First-principles data

Calculations on In3GaAl3P7 (space group R3m) with PBEsol yield a density of 3.761 g/cm³, a mean distance to the nearest neighbour of 2.414 Å, a lattice constant a of 3.986 Å, a lattice constant c of 68.53 Å and a mean distance from the P site to its 4 nearest neighbours of 2.445 Å.
Calculations on ordered LuIn0.5Ga0.5O3 (space group P-3m1, no. 164) with PBE yield a density of 7.750 g/cm³, a mean distance to the nearest neighbour of 2.141 Å, a lattice constant a of 3.495 Å, a lattice constant c of 12.77 Å and a mean distance from the Lu site to its 5 nearest neighbours of 2.101 Å.
Calculations on Al3NAs2 (space group P3m1, no. 156) with r2SCAN yield a density of 3.697 g/cm³, a mean distance to the nearest neighbour of 2.174 Å, a lattice constant a of 3.715 Å, a lattice constant c of 9.197 Å and a mean distance from the As site to its 4 nearest neighbours of 2.377 Å.
With PBE, we obtain for half-Heusler SnAuLu (-1.6% strain applied along the [001] axis) a density of 11.16 g/cm³, a mean distance to the nearest neighbour of 2.873 Å, a shortest distance from Sn to its first shell of neighbours of 2.873 Å, a longest distance from Sn to its first shell of neighbours of 2.873 Å and a mean transverse strain of 0.529 %.
With PBEsol, we obtain for TaGeSi (space group P4mm, no. 99) a density of 10.29 g/cm³, a mean distance to the nearest neighbour of 2.705 Å, a lattice constant a of 3.306 Å, a lattice constant c of 16.63 Å and a mean distance from the Ta site to its 10 nearest neighbours of 2.727 Å.
With PBE, we obtain for Ni2PtFe (space group P-3m1, no. 164) a density of 12.10 g/cm³, a mean distance to the nearest neighbour of 2.522 Å, a lattice constant a of 2.649 Å, a lattice constant c of 8.320 Å and a mean distance from the Pt site to its 12 nearest neighbours of 2.667 Å.
In the lab, MgPd3 (I4/mmm) shows a = 3.923, c = 15.653 Å (powder X-ray diffraction). Calculations on alpha-MgPd3 (space group I4/mmm, no. 139) with r2SCAN yield a density of 9.391 g/cm³, a mean distance to the nearest neighbour of 2.771 Å, a lattice constant a of 3.926 Å, a lattice constant c of 15.76 Å and a mean distance from the Mg site to its 12 nearest neighbours of 2.780 Å.
With PBE, we obtain for ordered In0.5Ga0.5As0.5P0.5 (space group Pmm2, no. 25) a density of 4.819 g/cm³, a mean distance to the nearest neighbour of 2.486 Å, a lattice constant a of 4.110 Å, a lattice constant b of 4.138 Å, a lattice constant c of 5.884 Å and a mean distance from the P site to its 4 nearest neighbours of 2.505 Å.